DFT results

According to the study of a defect (r2SCAN+rVV10, against HSE06's band edges), H_i in NbVO5 (P2_1/c, No. 14) has a formation energy of H_i⁺ at the VBM relative to H2 gas of -2.84 eV.
At the r2SCAN level, KCuSc2Te4 (P2/m) shows a ΔE_f of -1.20 eV per atom.
According to r2SCAN, BaEuO2 (P4/nmm, No. 129) (remark: the magnetic order is undecided) has a net magnetic moment μ of 0.00 μB per atom.
According to Quantum ESPRESSO (PBE, unrelaxed), HfRu (B2) for Ru richness = 0.75 has a fractional area of exposed {100} planes of 3.99 %, a contribution of the dominant facets to the total surface area of 73.9 % and a mean electron work function of 4.27 eV.
At the VASP (RPBE) level, the Pd(111) surface under −1.7% strain at 180 °C shows a d-band centre position E_d of -1.60 eV, a lowest energy of exchange with the subsurface layer of 0.00 eV, a CO–metal stretching vibration frequency in the atop geometry of 443 cm-1 and a desorption temperature of 489 K.
At the r2SCAN level, the YRhSb(101) surface (Pnma, No. 62) shows a workfunction of 3.26 eV.
According to r2SCAN, LaNiGa2 (Cmmm, No. 65) has a ΔE_f of -0.67 eV per atom.
According to r2SCAN+rVV10, Cs2TeSe3 (Pnma, No. 62) has a mean atomic volume of 45.2 Å³/atom.
According to r2SCAN+rVV10, the Ac2PoO2(103) surface (I4/mmm, No. 139) has a valence band maximum below the vacuum level of 3.37 eV.
At the r2SCAN+rVV10 level, the Ta2NbBi(001) surface (P4/nmm, No. 129) shows a workfunction of 4.11 eV.
According to r2SCAN+rVV10, TlPd2Se3 (R-3m) has a ρ of 7.77 g/cm^3, a decomposition energy (negative if stable) of 11 meV/atom and a cohesive energy E_c of 3.66 eV per atom.
According to r2SCAN+rVV10, the Ca3La8N9H2(20-1) surface (P-1, No. 2) has a surface energy γ of 0.83 J m⁻².
According to our DFT code (LDA), the AlInP2-on-GaInAs2 stack (GaInAs2 strain +0.25%, cation-first sequence) (remark: positive if it keeps its carrier in the second material) has a valence-band discontinuity ΔE_V of 0.395 eV and a conduction-band discontinuity ΔE_C of 1.14 eV.
At the DFT code (r2SCAN) level, GaSb, doped with 10^19.3 cm⁻³ Zn, grown at 525 °C with anion share 0.5 (remark: an upper limit) shows a compensating charge density (log10 of the value in cm⁻³) of 12.
At the r2SCAN level, Ti4As5 (P-6m2) shows a ρ of 5.70 g/cm^3, a decomposition energy (negative if stable) of 64 meV/atom, a cohesive energy E_c of 4.55 eV per atom and a total density of states (TDOS) at E_F of 0.47 per eV per atom.
At the r2SCAN level, Pt7Si3 (Im-3m, No. 229) shows a ρ of 15.85 g/cm^3, a cohesive energy E_c of 5.79 eV per atom and a total density of states (TDOS) at E_F of 0.295 per eV per atom.
According to ΔSCF with r2SCAN (spin-purified singlet), hBN with C on B(-1,-1) B(0,0) B(1,0) B(1,1) N(-1,-1) N(0,0) N(1,0) and Be on B(0,-1) at (+0.8, +1.8)% strain has a 0–0 transition energy of 2.631 eV.
Measurements on BiSCl (Pnma) find a formation enthalpy of -207.5 kJ/mol (powder, 298 K, decomposition pressure measurements). According to r2SCAN+rVV10, BiSCl (P2_1/m, No. 11) has a ΔE_f of -0.80 eV per atom.
At the r2SCAN+rVV10 level, BaCuSb (P63/mmc) shows a ρ of 6.22 g/cm^3, a decomposition energy (negative if stable) of -22 meV/atom, a cohesive energy E_c of 3.89 eV per atom and a total density of states (TDOS) at E_F of 0.06 per eV per atom.
At the PET-MAD, on a structure that it relaxed and DFT didn't level, the HfPdGe(210) surface (Pnma, No. 62) shows an adsorption energy of atomic hydrogen with the structure optimized and evaluated by a machine-learning potential of -0.48 eV, an energy of adsorption of CO from a machine-learning force field (MLFF) at the MLFF-relaxed geometry of -1.65 eV and an adsorption energy difference E_ads(H) − E_ads(CO) from MLIP relaxations of 1.17 eV.
According to r2SCAN, RbLuS2 (R-3m) has a ρ of 5.13 g/cm^3, a decomposition energy (negative if stable) of -198 meV/atom and a cohesive energy E_c of 4.83 eV per atom.
At the r2SCAN level, Hf2Ti5Al13 (Pmmm) shows a mean atomic volume of 16.3 Å³/atom.
In the lab, CuAlS2 (I-42d) shows a band gap of 3.5 eV (optical absorption and thermoreflectance). At the DD-RSH-CAM with spin-orbit coupling level, chalcopyrite CuAlS2 shows a theoretical bandgap energy of 4.01 eV.
At the PBEsol level, antiperovskite Mn3GaC shows a ρ of 7.70 g/cm^3 and a total density of states (TDOS) at E_F of 0.64 per eV per atom.
At the PBE level, the RhB(10-10) surface (P6_3/mmc, No. 194) shows a workfunction of 4.40 eV.
According to r2SCAN+rVV10, Cu2ZnHfTe4 (P-42m, No. 111) has a ΔE_f of -0.49 eV per atom.
According to HSE (25% exact exchange in Si, 33% in Ge) defect energies with mass action, Si, doped with 10^19.3 cm⁻³ Ga, grown at 950 °C has a log₁₀(p/cm⁻³) of 19.30, a log10 of the solid solubility limit in atoms/cm³ of 19.61 and a dopant supersaturation of -0.144 eV.
According to r2SCAN, Y2Pd6H (Fm-3m, No. 225) has a mean atomic volume of 15.4 Å³/atom.
At the r2SCAN+rVV10 level, ScCu2Al (Fm-3m) shows a ΔE_f of -0.43 eV per atom.
According to r2SCAN, the ScRhGe(100) surface (Pnma, No. 62) has a surface energy γ of 1.82 J m⁻².
According to HSE06+D3, Cu3TaTe2Se2 (P3m1, No. 156) has a net magnetic moment μ of 0.00 μB per atom.
At the r2SCAN+rVV10 level, CsK2BN2 (I4/mmm, No. 139) shows a mean atomic volume of 20.6 Å³/atom.